Calculated properties

Task: estimate the DFT-LDA result for tetragonal Fe2PBr (P4mm, no. 99) (AFM stacking of FM (110) layers).
Answer: total magnetic moment per atom 0.00 μ_B/atom

Q: What does DFT-LDA give for tetragonal Ba2VTaO6 (P4/mmm, no. 123)?
A: The total magnetic moment per atom is 0.14 μ_B/atom.

Task: estimate the HSE result for orthorhombic CuAgCr2Ti2S8 (Imm2, no. 44) (+3% [100] uniaxial strain).
Answer: total magnetic moment per atom 0.43 μ_B/atom

Task: estimate the r²SCAN result for CsFe2SiAs (I4mm) (+1.5% biaxial strain in the (001) plane).
Answer: total magnetic moment per atom 0.55 μ_B/atom

Task: estimate the GGA-PBE result for tetragonal chromium vanadate (CrVO4) (I4_1md, no. 109).
Answer: total magnetic moment per atom 0.50 μ_B/atom

Task: estimate the DFT-LDA result for monoclinic Cr3SnO8 (C2/m, no. 12).
Answer: total magnetic moment per atom 0.50 μ_B/atom

Task: estimate the GGA-PBE result for Co2Cu (I4/mmm).
Answer: total magnetic moment per atom 1.05 μ_B/atom

Q: What does GGA-PBE give for LaCrGe3 (P63/mmc) (-1.5% uniaxial strain along [11-20])?
A: The total magnetic moment per atom is 0.26 μ_B/atom.
Measurements on unstrained LaCrGe3 (hexagonal, P63/mmc) find a saturation moment per atom of 0.25 μB.

Task: estimate the rev-vdW-DF2 result for hexagonal Mn2CoNiGe2 (P-6m2, no. 187) (-0.5% equibiaxial strain in (0001)).
Answer: total magnetic moment per atom 0.94 μ_B/atom

Task: estimate the r²SCAN result for monoclinic CsCoB3F12 (Cm, no. 8).
Answer: total magnetic moment per atom 0.18 μ_B/atom

Q: What does GGA-PBEsol give for monoclinic CoPt2Ni (Cm, no. 8)?
A: The total magnetic moment per atom is 0.81 μ_B/atom.

Q: What does PBE+rVV10L give for ReAsBr (P-6m2) (on the lattice of RePBr)?
A: The total magnetic moment per atom is 0.12 μ_B/atom.

Task: estimate the GGA-PBEsol result for VTaO4 (Pnc2).
Answer: total magnetic moment per atom 0.33 μ_B/atom

Q: What does GGA-PBE give for hexagonal BaFe9As2P3 (P6_3/mmc, no. 194)?
A: The total magnetic moment per atom is 0.76 μ_B/atom.

Task: estimate the GGA-PBEsol result for orthorhombic EuZnSi (Immm, no. 71) (under biaxial strain of +1.6% in the (100) plane, other dimensions fixed).
Answer: total magnetic moment per atom 2.33 μ_B/atom

Q: What does GGA-PBE give for Ca2MnZn2Ga9 (C222)?
A: The total magnetic moment per atom is 0.24 μ_B/atom.